Computed values

Task: estimate the DFT-PBEsol result for monoclinic Mn₄FeNiB₄ in #12.
Answer: cell volume per atom 9 Å³ per atom

Task: estimate the r²SCAN+SOC result for Sn3As4 in P-43m.
Answer: polycrystalline shear modulus in the Voigt-Reuss-Hill approximation 25.23 GPa, E_Hill 63.24 GPa, elastic stiffness coefficient c11 65.56 GPa, elastic stiffness coefficient c12 31.29 GPa and elastic stiffness coefficient c44 32.70 GPa

Task: estimate the revTPSS result for tetragonal Fe₂CoMn in #123.
Answer: near-Fermi-level density of states (DOS, window half-width ≈ 0.2 eV) 0.792 states/eV per atom, average Fermi velocity 2.436 10⁵ m/s, spin polarization near the Fermi level 23.74 % and maximum spin magnetic moment on a single atom 2.412 μB

Q: What does DFT-PBEsol give for wurtzite GaN in P63mc (-1.5% uniaxial strain along [0001])?
A: The cell volume per atom is 11 Å³ per atom.
Measurements on unstrained GaN (P63mc) find a volume of 11.52 Å³/atom (diffraction).

Task: estimate the DFT-PBEsol result for trigonal VNbCN in #156.
Answer: ΔE_f -0.9 eV atom⁻¹

Q: What does DFT-PBE give for hexagonal LaRu₃GeSi in #191?
A: The theoretical bandgap is 0.0 eV.

Q: What does DFT-HSE06 give for monoclinic Sn₄S₂SeTe in #6?
A: The theoretical bandgap is 0.8 eV.

Task: estimate the DFT-r2SCAN result for trigonal GeSiCSn in #156 (remark: doubtful: it includes the strain energy of another functional's geometry).
Answer: ΔE_f 0.3 eV atom⁻¹

Task: estimate the DFT-PBEsol result for orthorhombic W₂MoSe₉ in #65.
Answer: cell volume per atom 32 Å³ per atom

Q: What does DFT-PBEsol give for Hf3Si4C3Ge4 in R3m (remark: doubtful: it includes the strain energy of another functional's geometry)?
A: The ΔE_f is 0.2 eV atom⁻¹.

Task: estimate the DFT-r2SCAN result for rhombohedral ordered Si₀.₅Ge₀.₅ in #166.
Answer: effective mass of electrons 0.24 m_0

Q: What does DFT-HSE06 give for trigonal CdZnSeTe in #156 (+3% isotropic strain within the (101̄0) plane)?
A: The theoretical direct band gap is 1.232 eV.